Simulation summary

PBE gives SiSn (R3m) (-0.75% uniaxial strain along [11-20]) a cell volume per atom of 28 Å³/atom. PBE gives orthorhombic BiCd$_2$ (Fmmm) (remark: doubtful) a Fermi-surface average of v$_F$ of 9.589 10⁵ m/s. PET-OMat-S (machine-learned potential) predicts that PbSn (F-43m) has a bulk modulus of 30 GPa. revPBE+D3(BJ) gives CdPbI4 (P3m1, #156) (+1.2% (0001) biaxial strain) a cell volume per atom of 38 Å³/atom. PET-OMat-S (machine-learned potential) predicts that trigonal ordered HgS$_{0.5}$Se$_{0.25}$Te$_{0.25}$ (P3m1) has a formation energy from the elements of -0.1 eV atom⁻¹. revTPSS predicts that NiCu5Al2 (R-3m) has a DOS near E$_F$ (about ±0.2 eV) of 0.325 states/eV per atom. PBEsol predicts that trigonal Nb$_5$TiCN$_5$ (P3m1) (at p = 8 GPa) has a DOS near E$_F$ (about ±0.4 eV) of 0.414 states/eV per atom. MACE-MPA-0 (machine-learned potential) predicts that monoclinic NiPd$_2$CoGe$_4$ (Pm) has a lowest ω$_{opt}$(Γ) (< 0 if imaginary) of 79.62 cm-1. LDA gives Nb2SeTe3 (P3m1) a DOS near E$_F$ (about ±0.2 eV) of 1.054 states/eV per atom. LDA predicts that trigonal Ir$_2$Co (P-3m1) ((0001) biaxial strain, ε = +1%) has a DOS near E$_F$ (about ±0.2 eV) of 1.152 states/eV per atom, a Fermi-surface average of v$_F$ of 4.475 10⁵ m/s, a spin polarization ratio near the Fermi energy of -13.53 % and a maximum site-projected spin moment of 1.309 Bohr magnetons. PBEsol gives trigonal ordered CuGa$_{0.5}$Al$_{0.5}$O$_2$ (P-3m1) ((0001) biaxial strain, ε = -3%) a cell volume per atom of 10 Å³/atom. PBE0@PBE gives monoclinic germanium dioxide (C2/c) a computed minimum direct band gap of 6.035 eV. Experimentally, GeO2 (rutile, P42/mnm) has a band gap of 4.6 eV (single crystal, spectroscopic ellipsometry). LDA predicts that monoclinic ordered In$_{0.25}$Al$_{0.75}$N (Cm) has a computed band gap of 2.3 eV. PBE gives orthorhombic ordered Ba$_{0.5}$Sr$_{0.5}$Zr$_{0.5}$Ti$_{0.5}$O$_3$ (Pmm2) (uniaxial strain ∥ [001]: -1.5%) (remark: doubtful) a hole effective mass (harmonic mean over directions) of 1.271 m₀. PET-OMat-S (machine-learned potential) predicts that monoclinic Fe$_3$Ru$_3$Gd$_2$Si$_4$ (P2/m) has a polycrystalline shear modulus in the Voigt-Reuss-Hill approximation of 78.66 GPa and a modulus of elasticity (Hill average) of 200.5 GPa. PBE predicts that Sn9Si (R3m) (remark: doubtful: it includes the strain energy of another functional's geometry) has a formation energy from the elements of 0.1 eV atom⁻¹.